Computed values

According to optB88-vdW, HgTi [P4/nmm] has a calculated energy gap of 0.00 eV. According to HSE06, Nb2CSi [Imm2] has a calculated energy gap of 0.00 eV. According to HSE06, SnSi3 [P3m1] (-0.75% biaxial strain in the (0001) plane) has a calculated energy gap of 0.47 eV. According to SG4, Sn7C [Amm2] has a calculated energy gap of 0.00 eV. At the HSE06 level, GaNaK2I4 [P2/m] shows a calculated energy gap of 3.86 eV. At the HISS+SOC level, PtRu5 [P-6m2] shows a calculated energy gap of 0.00 eV. At the HISS+SOC level, GaAu2Zr [Fm-3m] (on the lattice of ZrCu2Ga) shows a calculated energy gap of 0.00 eV. At the HSE06 level, Ga2CuLaIn [I-4m2] shows a calculated energy gap of 0.00 eV. At the r2SCAN level, Al5Ga [Cmmm] shows a calculated energy gap of 0.00 eV. As measured, unstrained SnHgK2Se4 (tetragonal) has a band gap of 2.01 eV. According to r2SCANh, SnHgK2Se4 [I-42m] (+3% biaxial strain in the (001) plane) has a calculated energy gap of 2.56 eV. At the DD-r2SCANH level, SnHfSr2O6 [C2/m] (on the lattice of Sr2TiSnO6) shows a calculated energy gap of 7.97 eV. According to PBEsol, K3RbN4F2 [Cm] (at 5 GPa) has a calculated energy gap of 0.00 eV. According to DD-r2SCANH, HgSb2S2Cl2 [C2/m] (on the lattice of HgSb2Se2Cl2) has a calculated energy gap of 1.98 eV. According to HSE06, TiAg [P-6m2] (1 + 1 superlattice) has a calculated energy gap of 0.00 eV. As measured, PtTa (phase not stated) has a band gap of 0 eV (a metal, no gap). According to rMS-RPBEl, PtTa [P4/nmm] has a calculated energy gap of 0.00 eV. At the HSE06 level, Zn2AcPAsN3 [Cm] shows a calculated energy gap of 1.93 eV. According to HSE06, Zr3Zn [Pm-3m] has a calculated energy gap of 0.00 eV. Measurements on Rb2SnCl6 (Fm-3m) find an optical gap of 4.42 eV (powder, diffuse reflectance). At the TASK level, vacancy-ordered double perovskite Rb2SnCl6 [Fm-3m] shows a calculated energy gap of 3.83 eV. At the HSE12s+SOC level, CoWGe [P63mc] (on the lattice of NbCoGe) shows a calculated energy gap of 0.00 eV. According to LDA, Ga4PAsSb2 [Pmm2] (+1.5% uniaxial strain along [010], other dimensions held) has a calculated energy gap of 0.00 eV. According to HSE06, B5PAs2Sb2 [Imm2] has a calculated energy gap of 1.00 eV. According to HSE06, Al2In3As5 [R3m] (at 2 GPa) has a calculated energy gap of 1.18 eV. According to evGW0@r2SCAN, InSrGeH [P3m1] (on the lattice of SrInSnH) has a calculated energy gap of 0.45 eV. At the GW (G0W0 from r2SCAN) level, YSeO3F [P21/m] (-1.5% uniaxial strain along [100]) shows a calculated energy gap of 6.68 eV.